Computed values

crystal & space group & case & theory & result & expt. \\
\hline
Sc2AlN3 & P-3m1 & -1.5% biaxial strain in the (0001) plane & r²SCAN & unit-cell parameter a 3.045 angstrom; length of lattice vector c 7.574 angstrom; density 4.339 g cm⁻³; mean nearest-neighbor separation 2.146 angstrom; shortest bond length from N to its first coordination sphere 2.088 angstrom; maximum distance from N to its first-shell neighbors 2.205 angstrom & - \\
SeV$_{2}$ & No. 129 & - & r2SCAN+D3(BJ) & unit-cell parameter a 3.129 angstrom; length of lattice vector c 9.470 angstrom; density 6.479 g cm⁻³; mean nearest-neighbor separation 2.533 angstrom; mean Se–neighbor distance (5 nearest neighbors) 2.524 angstrom & - \\
Ca$_{6}$Se$_{8}$Zr & No. 225 & pressurized to 2 GPa & r²SCAN & unit-cell parameter a 11.62 angstrom; density 4.076 g cm⁻³; mean nearest-neighbor separation 2.821 angstrom; shortest bond length from Zr to its first coordination sphere 2.725 angstrom; maximum distance from Zr to its first-shell neighbors 2.725 angstrom; relative volume change -3.925 % & - \\
SrLi2SiTe4 & I-42m & +2.4% biaxial strain in the (001) plane & HSE & unit-cell parameter a 7.633 angstrom; length of lattice vector c 8.426 angstrom; density 4.330 g cm⁻³; mean nearest-neighbor separation 2.720 angstrom; shortest bond length from Sr to its first coordination sphere 3.474 angstrom; maximum distance from Sr to its first-shell neighbors 3.617 angstrom & - \\
Zn5S2Se3 & Imm2 & - & r²SCAN & unit-cell parameter a 3.927 angstrom; unit cell dimension b 19.64 angstrom; length of lattice vector c 5.552 angstrom; density 4.870 g cm⁻³; mean nearest-neighbor separation 2.371 angstrom; shortest bond length from S to its first coordination sphere 2.333 angstrom & - \\
ScAl5N6 & P3m1 & -3% biaxial strain in the (0001) plane & r²SCAN & unit-cell parameter a 3.067 angstrom; length of lattice vector c 15.56 angstrom; density 3.457 g cm⁻³; mean nearest-neighbor separation 1.883 angstrom; shortest bond length from Al to its first coordination sphere 1.873 angstrom; maximum distance from Al to its first-shell neighbors 1.893 angstrom & - \\
Ba2Cu3AgO4 & C2/m & at 4.5 GPa & HSE & unit-cell parameter a 11.50 angstrom; unit cell dimension b 5.558 angstrom; length of lattice vector c 5.706 angstrom; density 6.550 g cm⁻³; mean nearest-neighbor separation 1.987 angstrom; shortest bond length from Ba to its first coordination sphere 2.530 angstrom & - \\
orthorhombic ZnSiN2 & Pna21 & - & r²SCAN & unit-cell parameter a 5.235 angstrom; unit cell dimension b 6.253 angstrom; length of lattice vector c 5.022 angstrom; density 4.908 g cm⁻³; mean nearest-neighbor separation 1.812 angstrom & a = 5.246, b = 6.28, c = 5.022 Å (powder XRD, on the paper's own axes) \\
Bi$_{2}$CaHfO$_{6}$ & No. 146 & - & HSE & unit-cell parameter a 5.929 angstrom; length of lattice vector c 15.06 angstrom; density 7.956 g cm⁻³; mean nearest-neighbor separation 2.136 angstrom; mean Bi–neighbor distance (6 nearest neighbors) 2.425 angstrom & - \\
ordered MgS$_{0.5}$Te$_{0.5}$ & No. 160 & - & r²SCAN & unit-cell parameter a 4.269 angstrom; length of lattice vector c 21.11 angstrom; density 3.115 g cm⁻³; mean nearest-neighbor separation 2.539 angstrom & - \\
ordered Ga$_{0.25}$Al$_{0.75}$As$_{0.5}$Sb$_{0.5}$ & No. 8 & - & r²SCAN & unit-cell parameter a 13.91 angstrom; unit cell dimension b 4.185 angstrom; length of lattice vector c 7.244 angstrom; density 4.350 g cm⁻³; mean nearest-neighbor separation 2.513 angstrom; interaxial angle β in the conventional cell 100.0 degrees & - \\
AuV$_{5}$ & No. 65 & - & r²SCAN & unit-cell parameter a 4.411 angstrom; unit cell dimension b 12.26 angstrom; length of lattice vector c 3.067 angstrom; density 9.041 g cm⁻³; mean nearest-neighbor separation 2.497 angstrom & - \\